How well do first-principles methods describe C5H3N3 (P212121)?

### Volume
| source | value | notes |
|---|---|---|
| r2SCAN+rVV10 | 10.55 Å³/atom | calculated |
| expt. | 11.79 Å³/atom | 295 K, diffraction |